DFT results

Task: estimate the HSE06 result for a Br substitutional on Se (site 1 of 4) in Zn3Se2Te [P3m1] (1 out of 16).
Answer: computed widest gap near the Fermi level 1.149 eV and computed gap between filled and empty levels 0.000 eV

Task: estimate the GW (G0W0@PBE) result for half-Heusler ZrPdGe.
Answer: computed widest gap near the Fermi level 0.924 eV and computed gap between filled and empty levels 0.924 eV

Q: What does DD-PBE0 give for a neutral S vacancy in MoSSe [Pmma] (24-atom cell)?
A: The computed widest gap near the Fermi level is 0.543 eV and the computed gap between filled and empty levels is 0.543 eV.
Measurements on MoSSe (P3m1) find a band gap of 1.96 eV (film, 1 layer, 13 K, scanning tunnelling spectroscopy).

Task: estimate the PBEsol result for CsRbOsO4 [I-4] (remark: doubtful).
Answer: computed widest gap near the Fermi level 1.553 eV